DFT results

We ran r2SCAN meta-GGA on LiLu(CN2)2 (C2/m) and found that its ΔHf is -0.9 eV/atom.
We ran r2SCAN meta-GGA on Y2AlH2 (I4/mmm) and found that its ΔHf is -0.7 eV/atom.
When Tl2ZrS3 (P2_1/m) is calculated with r2SCAN meta-GGA, the ΔHf is -1.2 eV/atom.
When Tl17O7Br3 (P6_3/mmc) is calculated with r2SCAN+rVV10, the ΔHf is -0.7 eV/atom.
We ran r2SCAN meta-GGA on CsYHg4 (P6/mmm) and found that its ΔHf is -0.4 eV/atom.
When RbAsS2 (Cc) is calculated with r2SCAN meta-GGA, the ΔHf is -0.8 eV/atom.
When Cs3Mn2GeCl9 (P-3m1) is calculated with r2SCAN+rVV10, the ΔHf is -1.9 eV/atom.
When Li2LaSiN3 (C2/m) is calculated with r2SCAN meta-GGA, the ΔHf is -1.1 eV/atom.
Measurements on PtTe2 (P-3m1) find a formation enthalpy of -81 kJ/mol (powder, 298.15 K, calorimetry). We ran r2SCAN+D4 on platinum ditelluride (PtTe2) (P2_1/c) and found that its ΔHf is -0.3 eV/atom.
We ran r2SCAN+rVV10 on RuGaAl (P4/nmm) and found that its ΔHf is -0.6 eV/atom.
When NaLi3SiO4 (P4_2/m) is calculated with r2SCAN meta-GGA, the ΔHf is -2.5 eV/atom.
When cubic perovskite TlCaF3 is calculated with r2SCAN meta-GGA, the ΔHf is -3.3 eV/atom.
We ran r2SCAN meta-GGA on NaPb2 (P6/mmm) and found that its ΔHf is -0.2 eV/atom.
When Zr2TiTaP2 (P-4m2) is calculated with r2SCAN meta-GGA, the ΔHf is -1.2 eV/atom.
Experimentally, GaP (sphalerite, F-43m) has a formation enthalpy of -24.4 kcal/mol (298 K, dissociation pressure). We ran HSE06 hybrid DFT on wurtzite gallium phosphide (P6_3mc) and found that its ΔHf is -0.5 eV/atom.
In the lab, KReO4 (I41/a) shows a formation enthalpy of -1105 kJ/mol. When potassium perrhenate (KReO4) (I4_1/a) is calculated with r2SCAN meta-GGA, the ΔHf is -2.1 eV/atom.
When HfO(ClO2)2 (C222_1) is calculated with r2SCAN meta-GGA, the ΔHf is -1.1 eV/atom.
When La3NiN3 (P4/mmm) is calculated with r2SCAN meta-GGA, the ΔHf is -1.3 eV/atom.
When ThCI (C2/m) is calculated with r2SCAN+rVV10, the ΔHf is -1.0 eV/atom.
When Mg6HfAlB4 (P-6m2) is calculated with r2SCAN meta-GGA, the ΔHf is -0.3 eV/atom.
When Ca2LaP2 (P-3m1) is calculated with r2SCAN+rVV10, the ΔHf is -1.3 eV/atom.
As measured, ZrO2 (monoclinic, P21/c) has a formation enthalpy of -258.1 kcal/mol. When zirconia (ZrO2) (Pnma) is calculated with r2SCAN meta-GGA, the ΔHf is -3.7 eV/atom.
We ran r2SCAN meta-GGA on YNi2Sb2 (P4/nmm) and found that its ΔHf is -0.6 eV/atom.
Experimentally, TiPd3 (P63/mmc) has a formation enthalpy of -260 kJ/mol. We ran DFT (PBEsol) on TiPd3 (I4/mmm) and found that its ΔHf is -0.7 eV/atom.